Measurements on bulk GaN (wurtzite, P63mc) find a band gap of 3.51 eV (2 K). Calculations on a (10-10) slab of wurtzite gallium nitride (space group P6₃mc) (thickness t = 5.6 Å) with HSE06@PBE yield a calculated minimum direct band gap of 3.076 eV.

Calculations on CdHg2ZnS4 (space group Cm) with DFT (PBE) yield an atomic volume of 25 Å³ per atom.

Calculations on a (0 0 1) slab of MnP-type palladium monosilicide (thickness t = 15.4 Å) with DFT (PBE) yield a mean nearest-neighbour distance of 2.447 Å, a film thickness measured between the outermost atomic centers of 14.32 Å and a minimum distance between any two atoms of 2.422 Å.

With DFT-LDA, we obtain for Ta₂AsP (space group Imm2) (remark: doubtful: it includes the strain energy of another functional's geometry) a formation energy of -0.8 eV atom⁻¹.

Calculations on TaNbCN (space group R3m) with DFT (PBEsol) yield an atomic volume of 11 Å³ per atom.

Calculations on a (11-20) slab of Pb₂SnS₂Se (space group P3m1) (thickness t = 4.3 Å) with DFT (PBE) yield a mean nearest-neighbour distance of 2.713 Å, a film thickness measured between the outermost atomic centers of 2.190 Å and a minimum distance between any two atoms of 2.638 Å.

Calculations on Sb on the Ge site in GeSi₇ (space group Pmm2) (on 1 of 4 sublattice sites) with PET-OMAD-S (machine-learned potential) yield a substitution energy E_sub of 0.8 eV.

With DFT-LDA, we obtain for a (10-10) slab of LiAuSn₂ (space group P-3m1) (thickness t = 15.0 Å) (remark: doubtful) a WF of 4.1 eV.

With PBE+D3(BJ), we obtain for a free-standing 2D crystal of hafnium diselenide (space group P6₃/mmc) (4L) (remark: doubtful: the cell may not be fully relaxed) an ionisation energy of 5.7 eV.

With HSE06 hybrid DFT, we obtain for Cl on the S site (next to 3 Sb) in a sheet of Bi₂Sb₂S₃Te₃ (on 1 of 6 sublattice sites) (remark: doubtful) a net μ_spin per cell of 0.000 μ_B and a maximum site-projected spin moment of 0.000 μ_B.

With DFT (PBEsol), we obtain for CoNiSi (space group F-43m) (remark: doubtful) a DOS near EF (about ±0.4 eV) of 1.277 states/eV per atom and a degree of spin polarisation around EF of -56.81 %.

With RPBE, we obtain for the (110) surface of VPtSi (space group F-43m) (6.2 Å film) (remark: doubtful) a WF of 4.2 eV.

With HSEsol, we obtain for a free-standing 2D crystal of Hf₂Zr₂S₄TeSe₃ a calculated electronic band gap of 0.6 eV.

Calculations on CoNiGeSi (space group Pmc2₁) with DFT (PBE) yield a DOS near EF (about ±0.2 eV) of 0.355 states/eV per atom.

With DFT (PBEsol), we obtain for HfTa2C3 (space group Immm) (remark: doubtful: it includes the strain energy of another functional's geometry) a formation energy of -0.8 eV atom⁻¹.

With DFT-LDA, we obtain for InGaSSe (space group R3m) a CBM effective mass of 0.11 mₑ.

Calculations on PbZnSSe (space group P3m1) with HSEsol yield a calculated largest spacing between adjacent energy levels near the Fermi level of 0.679 eV and a calculated E_gap (HOMO-LUMO) of 0.679 eV.

With DFT (PBEsol), we obtain for a (11-20) slab of TiAlO₃ (space group R3c) (thickness t = 7.4 Å) a surface formation energy of 1.5 J/m2.

Calculations on B₄N₂AsP (space group R3m) with SevenNet-0 (machine-learned potential) (remark: doubtful: it relaxed to a cell whose proportions differ from the given one's by over 8%) yield an atomic volume of 9 Å³ per atom.

Calculations on Pb on the Ag site in rocksalt silver chloride (space group Fm-3m) (on 1 of 16 sublattice sites) with MACE-MPA-0 (machine-learned potential) yield a substitution energy E_sub of -1.1 eV.

With r2SCAN meta-GGA, we obtain for Co substituting for Ru (next to 3 Ge, 6 Ru and 4 Si) in Ru2GeSi (space group P21) (1 in 16) (remark: doubtful: it includes the strain energy of another functional's geometry) a substitution energy E_sub of 0.5 eV.

Measurements on CdS (phase not stated) find an ionisation energy of 7.26 eV (photothreshold). Calculations on the (10-10) surface of CdS (space group P63/mmc) (13.2 Å film) with r2SCAN meta-GGA yield an ionisation energy of 6.0 eV.

Calculations on neutral Ge on the Te site (next to 6 Ge) in Sc₂Ge₂Te₅ (space group P-3m1) (36-atom cell, μi = μi(pure element)) with PET-OMat-S (machine-learned potential) (remark: doubtful: it includes the strain energy of another functional's geometry) yield an energy of formation of 0.6 eV.

With vdW-DF-cx, we obtain for a (1 0 0) slab of Si₅C₂Ge₃ (space group I-4m2) (thickness t = 7.2 Å) a DOS near EF (about ±0.2 eV) of 0.192 states/eV per atom.

With r2SCAN meta-GGA, we obtain for K on the Sr site in beta-strontium disilicide (on 1 of 10 sublattice sites) a cell parameter a of 4.452 Å, a unit-cell edge length c of 13.84 Å, a ⟨dNN⟩ (dopant site, 12-fold coordination) of 3.323 Å and a relative variation of the volume per atom of 0.289 %.

Calculations on antiperovskite Ca₃PbO with SCAN (remark: doubtful: it includes the strain energy of another functional's geometry) yield a formation energy of -1.8 eV atom⁻¹.

Calculations on Hf₃Rh₃SiGe₂ (space group P-6) with r2SCAN meta-GGA (remark: doubtful: the cell and its end members may not have kept one structure) yield a formation energy referenced to the P-62m phases of HfRhGe and HfRhSi of -1.266 meV/atom.

With PET-MAD-S 1.6 (machine-learned potential), we obtain for a (0 0 1) slab of Ir₂SbAsS₂ (space group P2₁) (thickness t = 17.7 Å) a surface formation energy of 1.3 J/m2.

Calculations on a sheet of CdCl2-type CoCl2 (space group R-3m) (3 layers) with r2SCAN+rVV10 yield a magnetic moment per atom of 1.0 Bohr magnetons per atom.

Calculations on B on the C site (next to 6 Ta) in Ta₃TiC₄ (space group Pm-3m) (on 1 of 16 sublattice sites) with r2SCAN meta-GGA yield a cell parameter a of 4.441 Å, a ⟨dNN⟩ (dopant site, 6-fold coordination) of 2.223 Å and a relative variation of the volume per atom of 0.570 %.

With revTPSS, we obtain for CsSnICl₂ (space group P4/mmm) (remark: doubtful: it includes the strain energy of another functional's geometry) a formation energy referenced to the Pm-3m phases of CsSnI₃ and CsSnCl₃ of 16.84 meV/atom.

Experimentally, undoped Al2SiO5 (Pnma) has a band gap of 9.1 eV (single crystal, XPS valence edge plus core-level electron energy loss onset). With DFT (PBEsol), we obtain for N substituting for O (next to 1 Si) in sillimanite (Al2SiO5) (space group Pnma) (1 in 20) a calculated largest spacing between adjacent energy levels near the Fermi level of 3.597 eV and a calculated E_gap (HOMO-LUMO) of 1.074 eV.